Simulation summary

LuSnO (No. 129) was studied in WC, where its average DOS within approximately ±0.2 eV of the Fermi level equals 0.195 states/eV per atom.

Within TPSS, Rb2KNaCu2Sb2 (No. 6) (remark: doubtful: it includes the strain energy of another functional's geometry) is found to have an E_f of -0.23 eV per atom.

Sb6MoO12 (No. 148) was studied in PBEsol0, where its cell volume per atom equals 15.6 Å³/atom.

Cd2SeTe (No. 115) (uniaxially strained by +3% along [100], zero transverse strain) was studied in r2SCAN, where its electron effective mass equals 0.08 m₀.

Ti2ZrSe2Te4 (No. 156) (biaxial ε∥ = -1.6%, (0001) plane) was studied in r²SCAN+rVV10, where its strain perpendicular to the (0001) plane equals 1.194 %.

HfFe2Pd9 (No. 123) (biaxial ε∥ = -1%, (110) plane) was studied in r2SCAN, where its average DOS within approximately ±0.4 eV of the Fermi level equals 0.610 states/eV per atom, its spin polarisation in the vicinity of the Fermi level equals -28.42 % and its maximum spin magnetic moment on a single atom equals 3.543 μ_B.

Within WC, ScTa2Ga4 (No. 139) is found to have an average DOS within approximately ±0.2 eV of the Fermi level of 0.397 states/eV per atom.

Within r2SCAN, CsGaSe2 (No. 15) is found to have a lattice parameter a of 7.756 Å, a lattice parameter b of 12.69 Å, a c-axis length of 6.197 Å, a crystal density of 4.281 g/cm³, a mean distance to the closest neighbouring atom of 2.768 Å and a β (conventional cell) of 113.5 deg. Measurements on it find a = 7.651, b = 12.552, c = 6.17 Å (295 K, powder X-ray diffraction, on the paper's own axes).